Calculated properties

## W [Im-3m], -1% biaxial strain in the (001) plane
GGA-PBE results
density of states within about 0.2 eV of the Fermi level: 0.450 states/eV per atom
mean Fermi velocity: 8.137 10⁵ m/s
energy relative to the unstrained cell: 6.053 meV/atom
mean in-plane stress, positive in tension: -5.683 GPa
Drude plasma energy (mean over directions): 7.837 eV
Drude plasma energy (in the basal plane): 7.879 eV
experiment: unstrained W (Im-3m): plasma energy = 6.4 eV, plasma energy = 6.41 eV (Drude fit by eye to infrared optical constants)

## B2 MgAg [No. 221]
DFT-LDA results
density of states within about 0.2 eV of the Fermi level: 0.268 states/eV per atom
mean Fermi velocity: 12.82 10⁵ m/s

## Al2AsSb [P-4m2], -1% biaxial strain in the (001) plane
GGA-PBEsol results
volume: 26 Å³ per atom

## half-Heusler ScNiBi
PET-OMAD-S (machine-learned potential) results
Poisson's ratio (Hill average): 0.243
longitudinal speed of sound in a polycrystal: 4.377 km/s
transverse speed of sound in a polycrystal: 2.550 km/s
elastic Debye temperature: 312.8 K

## AlBNAs [No. 160], +2.4% biaxial strain parallel to (10-10), zero out-of-plane strain
LAK results
energy relative to the unstrained cell: 16.50 meV/atom
mean in-plane stress, positive in tension: 8.668 GPa

## hexagonal NbB2
GGA-PBEsol results
remark: doubtful
density of states within about 0.4 eV of the Fermi level: 0.321 states/eV per atom

## body-centered cubic Ta, +0.5% (001) biaxial strain
GGA-PBEsol results
resistivity times mean free path, ρλ (in the basal plane): 4.186 10⁻¹⁶ Ω m²
resistivity times mean free path, ρλ (along c): 4.090 10⁻¹⁶ Ω m²
energy relative to the unstrained cell: 0.732 meV/atom
mean in-plane stress, positive in tension: 1.285 GPa

## hcp Re
rSCAN results
density of states within about 0.2 eV of the Fermi level: 0.729 states/eV per atom
mean Fermi velocity: 5.270 10⁵ m/s

## wurtzite CdSe [No. 186]
GGA-PBEsol results
remark: doubtful
thermal expansion coefficient along the c axis at 300 K: 2.474 10⁻⁶/K
experiment: linear thermal expansion coefficient = 2.8 10⁻⁶/K (hexagonal, single crystal, along c)

## Al3NP2 [P3m1], -1.6% biaxial strain in the (11-20) plane
HSE results
calculated band gap: 0.9 eV

## CaCu5 [No. 191]
r²SCAN results
volume: 15 Å³ per atom

## Li2CuGe [No. 216]
DFT-LDA results
elastic constant C44: 81.64 GPa
Poisson's ratio (Hill average): 0.218
longitudinal speed of sound in a polycrystal: 5.340 km/s
transverse speed of sound in a polycrystal: 3.206 km/s
elastic Debye temperature: 456.1 K